| crystal | space group | case | theory | remark | result | measured |
|---|---|---|---|---|---|---|
| In3AlAs4 | P-4m2 | - | DFT (PBEsol) | without LO-TO splitting | maximum zone-center phonon frequency (no LO-TO splitting) 339 1/cm | - |
| Zn2CaSb2 | P-3m1, trigonal | at a pressure of 3 GPa | DFT (PBEsol) | without LO-TO splitting | maximum zone-center phonon frequency (no LO-TO splitting) 200 1/cm | - |
| w-BN | P63mc | -1.2% biaxial strain in the (10-10) plane | DFT (PBEsol) | - | average volume per atom 5.8 Å^3/atom | unstrained BN (F-43m): volume = 5.91 Å³/atom (diffraction) |
| LuBS3 | R-3c, rhombohedral | - | HSE06@PBE | - | calculated smallest direct gap 3.618 eV | - |